{"compound": "AgB2S4O16", "space_group": "P-1", "method": "DFT (r2SCAN)", "ω_max [cm-1]": 1404, "ωLO,max at Γ [cm-1]": 1403, "first moment of the normalized phonon density of states [cm-1]": 572, "Debye temperature from the first moment of the phonon density of states [K]": 1097, "largest frequency gap in the phonon band structure [cm-1]": 138, "ZPVE [meV atom⁻¹]": 106.4}
{"compound": "BaPt4Ge12", "space_group": "Im-3", "method": "DFT (r2SCAN)", "ω_max [cm-1]": 228, "first moment of the normalized phonon density of states [cm-1]": 138, "Debye temperature from the first moment of the phonon density of states [K]": 265, "largest frequency gap in the phonon band structure [cm-1]": 0, "ZPVE [meV atom⁻¹]": 25.7, "constant-volume specific heat (Cv, 298 K) [J/(g K)]": 0.227, "experiment": "Debye temperature = 247 K (polycrystal, calorimetric, T^3 term of the normal-state heat capacity below 6 K)"}
{"compound": "PtTb7I12", "space_group": "R-3", "method": "r²SCAN+rVV10", "remark": "has imaginary modes; may be too low, without LO-TO splitting", "ω_max [cm-1]": 177}
{"compound": "In2O(PO4)", "space_group": "P-1", "method": "DFT (r2SCAN)", "ω_max [cm-1]": 1128, "ωLO,max at Γ [cm-1]": 1128, "first moment of the normalized phonon density of states [cm-1]": 426, "Debye temperature from the first moment of the phonon density of states [K]": 816, "largest frequency gap in the phonon band structure [cm-1]": 317, "ZPVE [meV atom⁻¹]": 79.1}